First-principles data

formula  symmetry  case  measured  theory  V/N [Å³ per atom]
PW  P6<sub>3</sub>/mmc  -  PW (Pnma): volume 14.39 Å³/atom (diffraction)  r²SCAN  14
FeNbSb half-Heusler  -  pressure: 6 GPa  -  DFT-LDA  16
N<sub>2</sub>SiZn  R3m  -  -  GGA-PBEsol  10
CsCl-type GaNi  -  -  volume 12.09 Å³/atom (diffraction)  MACE-MPA-0 (machine-learned potential)  12
B1 BaS  -  -  volume 32.58 Å³/atom (diffraction)  GGA-PBEsol  32
ordered Si<sub>0.5</sub>Sn<sub>0.5</sub>  P-6m2  -  -  GGA-PBEsol  27
TaMo2  I4/mmm  -  -  GGA-PBEsol  16
Al<sub>3</sub>Ir  P6<sub>3</sub>/mmc  biaxial ε<sub>∥</sub> = -3%, (0001) plane  -  SevenNet-l3i5 (machine-learned potential)  15